PBE run on CN2NbTa2 [Pm] finished: cell parameter a = 5.223 Å, length of lattice vector b = 2.935 Å, unit cell dimension c = 5.300 Å, crystal density = 11.61 g/cc, ⟨dNN⟩ = 2.098 Å, angle β between the conventional lattice vectors a and c = 119.4 deg
HSE06 run on Hg2Zn4Se3Te3 [P3m1] finished: calculated bandgap = 0.28 eV
PBE+D3 run on GaS, 2D sheet finished: ionization potential (IP) = 6.28 eV
PBEsol run on MnTe [Cmcm], -3% uniaxial deformation along [010] finished: V/N = 20.7 Å³/atom; vs measured: unstrained MnTe (P63/mmc): volume = 25.25 Å³/atom (diffraction)
PBEsol run on TaTe2, sheet (remark: without LO-TO splitting) finished: highest phonon wavenumber at q = 0 (without LO–TO splitting) = 229 cm⁻¹
PET-MAD-S 1.6 (machine-learned potential) run on AlIn2Sb3 [P3m1], +2% uniaxial deformation along [11-20] finished: strain energy per atom = 2.492 meV per atom, uniaxial stress (tension positive) = 1.213 GPa
PBE+D3(BJ) run on S9SeSn4V [P3m1], (0001) in-plane biaxial strain of +1.2% finished: magnetic moment = 0.07 Bohr magnetons per atom
PBE run on Ca3Mn4Sn13Tb4 [P4/m] finished: cell parameter a = 11.53 Å, unit cell dimension c = 4.563 Å